Calculated properties

At the PBEsol level, β-sodium disulfide ((0001) in-plane biaxial strain of +0.5%) shows a lattice constant a of 4.478 Å, a lattice constant c of 10.02 Å, a density of 2.102 g/cm³, a mean distance to the nearest neighbour of 2.517 Å, a shortest distance from Na to its first shell of neighbours of 2.801 Å and a longest distance from Na to its first shell of neighbours of 2.952 Å. In experiments on unstrained NaS (β, Li2O2 type, P63/mmc), the density is 2.05 g/cm³. In experiments on unstrained NaS (P63/mmc), a = 4.494, c = 10.228 Å (X-ray rotation and powder photographs). At the PBE level, cerium hexaboride (Pm-3m, #221) (+0.5% axial strain in the [111] direction) shows a lattice constant a of 4.120 Å, a density of 4.868 g/cm³, a mean distance to the nearest neighbour of 1.834 Å, a shortest distance from Ce to its first shell of neighbours of 3.020 Å, a longest distance from Ce to its first shell of neighbours of 3.040 Å and a mean transverse strain of -0.158 %. Experiment gives unstrained CeB6 (Pm-3m) a density of 4.8 g/cm³ (nominal MB6, borothermal reduction, pycnometry). Experiment gives unstrained CeB6 (cubic hexaboride, Pm-3m) a = 4.141 Å. At the PBE level, Zr2TiHfO8 (P-42m, #111) (+1.5% axial strain in the [001] direction) shows a lattice constant a of 5.078 Å, a lattice constant c of 5.165 Å, a density of 6.692 g/cm³, a mean distance to the nearest neighbour of 2.009 Å, a shortest distance from O to its first shell of neighbours of 1.871 Å and a mean transverse strain of -0.442 %. At the rev-vdW-DF2 level, lead(II) oxide (Pmn21, #31) ((010) in-plane biaxial strain of +1.6%) shows a lattice constant a of 3.585 Å, a lattice constant b of 5.990 Å, a lattice constant c of 3.628 Å, a density of 9.516 g/cm³, a mean distance to the nearest neighbour of 2.248 Å and a shortest distance from Pb to its first shell of neighbours of 2.248 Å. As measured, unstrained PbO (phase not stated) has a density of 9.13 g/cm³. At the PBEsol level, tetragonal barium titanate shows a lattice constant a of 3.957 Å, a lattice constant c of 4.053 Å, a density of 6.102 g/cm³, a mean distance to the nearest neighbour of 2.084 Å, a shortest distance from Ti to its first shell of neighbours of 1.837 Å and a longest distance from Ti to its first shell of neighbours of 2.216 Å. Experimentally, BaTiO3 (P4mm) has a = 4.01 Å and a density of 6.017 g/cm³ (theoretical (fully dense) density). According to PBEsol, HfWO4 (Pc) (+1% uniaxial strain along [001]) has a lattice constant a of 5.007 Å, a lattice constant b of 4.989 Å, a lattice constant c of 5.349 Å, a density of 10.86 g/cm³, a mean distance to the nearest neighbour of 2.038 Å and a shortest distance from W to its first shell of neighbours of 1.976 Å. At the LDA level, Ti2ZrSr3O9 (P-3m1, #164) shows a lattice constant a of 5.567 Å, a lattice constant c of 6.840 Å, a density of 5.372 g/cm³, a mean distance to the nearest neighbour of 2.100 Å, a shortest distance from Sr to its first shell of neighbours of 2.741 Å and a longest distance from Sr to its first shell of neighbours of 2.861 Å. At the PBEsol level, V3NbO8 (C2/m, #12) shows a lattice constant a of 9.211 Å, a lattice constant b of 5.763 Å, a lattice constant c of 4.616 Å, a density of 5.065 g/cm³, a mean distance to the nearest neighbour of 1.937 Å and a β of the conventional cell of 90.25 °. At the r²SCAN level, Pd3PtSi4 (Pm, #6) shows a lattice constant a of 5.580 Å, a lattice constant b of 3.511 Å, a lattice constant c of 6.075 Å, a density of 8.742 g/cm³, a mean distance to the nearest neighbour of 2.431 Å and a β of the conventional cell of 90.05 °. At the PBEsol level, Cd3Pd3Sb2 (Pm, #6) ((010) in-plane biaxial strain of +1%) shows a lattice constant a of 5.477 Å, a lattice constant b of 4.415 Å, a lattice constant c of 6.658 Å, a density of 9.661 g/cm³, a mean distance to the nearest neighbour of 2.740 Å and a shortest distance from Sb to its first shell of neighbours of 2.686 Å. According to PBE, Ni3Sn4 (C2/m) (+0.5% biaxial strain in the (001) plane) has a lattice constant a of 12.37 Å, a lattice constant b of 4.122 Å, a lattice constant c of 5.249 Å, a density of 8.368 g/cm³, a mean distance to the nearest neighbour of 2.614 Å and a shortest distance from Sn to its first shell of neighbours of 2.562 Å. Experiment gives Ni3Sn4 (C2/m) a = 12.214, b = 4.06, c = 5.219 Å (diffraction, on the paper's own axes). Experiment gives unstrained Ni3Sn4 (C2/m) a density of 8.65 g/cm³ (298 K). According to LDA, dimolybdenum nitride (I41/amd, #141) has a lattice constant a of 4.197 Å, a lattice constant c of 7.922 Å, a density of 9.803 g/cm³ and a mean distance to the nearest neighbour of 2.065 Å. Experiment gives it a = 4.21, c = 8.06 Å (tetragonal) and a density of 9.3 g/cm³ (β, tetragonal). At the PBE+D3(BJ) level, AuScCl4 (C2/m) shows a lattice constant a of 11.71 Å, a lattice constant b of 3.726 Å, a lattice constant c of 7.186 Å, a density of 4.077 g/cm³, a mean distance to the nearest neighbour of 2.524 Å and a β of the conventional cell of 94.31 °. According to PBEsol, Al6AgAuHf4 (C2/m, #12) has a lattice constant a of 8.994 Å, a lattice constant b of 5.287 Å, a lattice constant c of 9.155 Å, a density of 9.578 g/cm³, a mean distance to the nearest neighbour of 2.759 Å and a β of the conventional cell of 109.9 °. According to PBE, GaInSc2O6 (Cm, #8) (+0.75% axial strain in the [010] direction) has a lattice constant a of 11.47 Å, a lattice constant b of 3.241 Å, a lattice constant c of 7.099 Å, a density of 4.864 g/cm³, a mean distance to the nearest neighbour of 1.993 Å and a shortest distance from In to its first shell of neighbours of 2.045 Å. At the PBE level, zirconia (Pca21, #29) (-0.8% axial strain in the [001] direction) shows a lattice constant a of 5.333 Å, a lattice constant b of 5.112 Å, a lattice constant c of 5.089 Å, a density of 5.899 g/cm³, a mean distance to the nearest neighbour of 2.077 Å and a shortest distance from Zr to its first shell of neighbours of 2.047 Å. Experimentally, ZrO2 (Pca21) has a = 5.26, b = 5.068, c = 5.077 Å (diffraction, on the paper's own axes). Experimentally, unstrained ZrO2 (phase not stated) has a density of 6.1 g/cm³ (ceramic, approximate value). At the PBE level, Bi3CuMn3Hf2 (P63/mcm, #193) shows a lattice constant a of 8.394 Å and a lattice constant c of 5.894 Å. According to PBEsol, PtCo6Fe (P4/mmm, #123) ((110) in-plane biaxial strain of +0.75%) has a lattice constant a of 3.565 Å, a lattice constant c of 7.162 Å, a density of 11.03 g/cm³, a mean distance to the nearest neighbour of 2.492 Å, a shortest distance from Pt to its first shell of neighbours of 2.505 Å and a longest distance from Pt to its first shell of neighbours of 2.566 Å. According to PBE+U, TaVBi3O9 (P21, #4) has a lattice constant a of 5.504 Å, a lattice constant b of 5.551 Å, a lattice constant c of 12.84 Å and a β of the conventional cell of 102.0 °. According to PBEsol, Ni2GeSi (Pmn21, #31) (+0.75% axial strain in the [001] direction) has a lattice constant a of 3.369 Å, a lattice constant b of 5.244 Å, a lattice constant c of 5.656 Å, a density of 7.249 g/cm³, a mean distance to the nearest neighbour of 2.296 Å and a shortest distance from Ni to its first shell of neighbours of 2.257 Å. At the LDA level, AlGaN2 (P3m1, #156) (-0.75% axial strain in the [11-20] direction) shows a lattice constant a of 3.124 Å, a lattice constant c of 5.067 Å, a density of 4.860 g/cm³, a mean distance to the nearest neighbour of 1.894 Å, a shortest distance from Ga to its first shell of neighbours of 1.916 Å and a longest distance from Ga to its first shell of neighbours of 1.943 Å. According to r²SCAN, ZrSi3O8 (P3, #143) (-0.8% axial strain in the [0001] direction) has a lattice constant a of 5.290 Å, a lattice constant c of 9.068 Å, a density of 2.293 g/cm³, a mean distance to the nearest neighbour of 1.639 Å, a shortest distance from O to its first shell of neighbours of 1.600 Å and a longest distance from O to its first shell of neighbours of 1.620 Å. At the PBE level, Al7Ni16Er6 (Fm-3m, #225) shows a lattice constant a of 11.95 Å. At the PBE+U level, Ni2MnSeO6 (R3, #146) shows a lattice constant a of 5.132 Å and a lattice constant c of 13.80 Å. According to PBE, NbVO4 (I-4m2, #119) has a lattice constant a of 3.885 Å, a lattice constant c of 9.845 Å, a density of 4.647 g/cm³, a mean distance to the nearest neighbour of 1.987 Å, a shortest distance from O to its first shell of neighbours of 1.982 Å and a longest distance from O to its first shell of neighbours of 2.064 Å. At the PBE level, β-yttrium disilicate ((100) in-plane biaxial strain of -0.8%) shows a lattice constant a of 6.950 Å, a lattice constant b of 8.991 Å, a lattice constant c of 4.743 Å, a density of 3.957 g/cm³, a mean distance to the nearest neighbour of 1.752 Å and a shortest distance from Y to its first shell of neighbours of 2.251 Å. Experimentally, Y2Si2O7 (C2/m) has a = 6.9, b = 8.98, c = 4.72 Å (on the paper's own axes). Experimentally, unstrained Y2Si2O7 (keiviite, monoclinic, thortveitite group, C2/m) has a density of 4.05 g/cm³. At the PBE level, Pt2GeSi (Pmn21, #31) ((010) in-plane biaxial strain of -0.75%) shows a lattice constant a of 3.627 Å, a lattice constant b of 5.854 Å, a lattice constant c of 6.037 Å, a density of 12.72 g/cm³, a mean distance to the nearest neighbour of 2.485 Å and a shortest distance from Ge to its first shell of neighbours of 2.530 Å. According to rVV10, Pb2SiN2Cl2 (C2/m, #12) (P = 2 GPa) has a lattice constant a of 11.14 Å, a lattice constant b of 3.829 Å, a lattice constant c of 7.042 Å, a density of 6.110 g/cm³, a mean distance to the nearest neighbour of 2.215 Å and a shortest distance from N to its first shell of neighbours of 1.642 Å. At the PBEsol level, Ag2Ga2SeS3 (P1) shows a lattice constant a of 5.665 Å, a lattice constant b of 5.766 Å, a lattice constant c of 6.650 Å, a density of 5.073 g/cm³ and a mean distance to the nearest neighbour of 2.356 Å. At the rev-vdW-DF2 level, AlB2N3 (Cm) shows a lattice constant a of 4.639 Å, a lattice constant b of 7.941 Å, a lattice constant c of 3.192 Å, a density of 2.794 g/cm³, a mean distance to the nearest neighbour of 1.521 Å and a β of the conventional cell of 113.7 °. At the PBE+D3(BJ) level, 2H-SnS2 (P-3m1) (at 1.5 GPa) shows a lattice constant a of 3.648 Å, a lattice constant c of 5.607 Å, a density of 4.697 g/cm³, a mean distance to the nearest neighbour of 2.572 Å, a shortest distance from Sn to its first shell of neighbours of 2.572 Å and a longest distance from Sn to its first shell of neighbours of 2.572 Å. Experimentally, SnS2 (P-3m1) has a = 3.649, c = 5.902 Å (single crystal, grown by chlorine vapor transport, 730-680 C, X-ray diffraction). Experimentally, SnS2 (hexagonal, P-3m1) at ambient pressure has a density of 4.5 g/cm³. At the PBE+U level, Tl3Mn5O14 (P31m, #157) shows a lattice constant a of 8.655 Å and a lattice constant c of 5.179 Å.